Compound  Symmetry  System  expt.  Functional  Remark  Result
O5 Pb3 Ti1  I4/mcm  -  -  PBEsol  -  theoretical E$_g$^dir 1.665 eV
w-BN  -  under biaxial strain of +1% in the (0001) plane  unstrained BN (zincblende, F-43m): electronic permittivity = 4.5  PBE  -  softest optical mode frequency at q = 0 (negative if unstable) 472.6 cm-1; mean electronic dielectric constant ε$_∞$ 4.570
Al2 As2 In1 P1  Imm2  under biaxial strain of +2.4% in the (010) plane  -  GW (G0W0@PBE)  -  theoretical bandgap 1.66 eV
Ge2SbGaTe5  P3m1  +1.5% biaxial strain in the (0001) plane  -  rev-vdW-DF2  -  cell length a 4.258 Å; cell length c 16.47 Å; mass density 6.259 g/cm^3; ⟨d$_{NN}$⟩ 2.943 Å; minimum first-shell coordination distance d$_{min}$ of Ga 2.804 Å; longest Ga–neighbour distance in the first coordination sphere 3.102 Å
Li8 O6 Zr1  R-3  -  -  PBEsol  -  hole effective mass m$_h$* harmonically averaged over directions 1.299 m_0
beta-LiPb  Pm-3m  -  volume = 21.84 Å³/atom (diffraction)  revPBE+D3(BJ)  -  volume 21.0 Å³/atom
Ge3Si3N8  R3  -3.6% uniaxial strain along [0001], other dimensions held  -  PBEsol  doubtful  hole effective mass m$_h$* harmonically averaged over directions 1.284 m_0; strain energy per atom 20.93 meV atom⁻¹
MgZnO2  P3m1  -  -  PBEsol  without LO-TO splitting  maximum zone-center phonon frequency (no LO-TO splitting) 535 cm-1